Experiment gives unstrained CaF2 (fluorite, Fm-3m) a highest zone-centre phonon of 323 cm⁻¹ (single crystal, 300 K, Raman spectroscopy). GGA-PBEsol predicts that calcium fluoride (space group Fm-3m) (sheared by +1.12% between the [001] and [110] axes) (remark: without LO-TO splitting) has an ω_max(Γ) of 320 1/cm.
r²SCAN gives CaAl2Si2-type BaMg2As2 a computed direct band gap of 2.018 eV.
BEEF-vdW predicts that BaPdZn2Sn (space group Imm2) (under an applied pressure of 2 GPa) has a mean density of states in a window of roughly ±0.2 eV centred on EF of 0.410 states/eV per atom.
HSE gives Cs3AgMoWO8 (space group P3m1) (on the lattice of Cs3NaMoWO8) a nearest-neighbor distance averaged over all atoms of 2.094 Å and an average of the 6 shortest interatomic distances from the Ag site of 2.607 Å.
HSE predicts that ZnVGe (space group P4/nmm) has a mean density of states in a window of roughly ±0.2 eV centred on EF of 0.364 states/eV per atom.
r²SCAN gives Ta2NbV3Mn6 (space group Cmmm) (+2% (010) biaxial strain) a largest V–ligand distance in the first coordination shell of 2.564 Å and an out-of-plane strain normal to (010) of -1.821 %.
r2SCAN+D3(BJ)-ATM gives Ag2HgSiS3Se (space group Cm) a computed direct band gap of 0.923 eV.
DFT-LDA gives Ga5AlPBi5 (space group P3m1) (remark: doubtful: it includes the strain energy of another functional's geometry) a formation energy from the elements of 0.05 eV atom⁻¹.